According to SevenNet-0 (machine-learned potential), NaRuF6 [P312] has a volume of 15.6 Å^3/atom.
According to PBEsol, Cu2O [Pn-3m] (at 4 GPa) has a volume of 12.2 Å^3/atom. Experiment gives Cu2O (Pn-3m) at ambient pressure a volume of 12.96 Å³/atom (diffraction).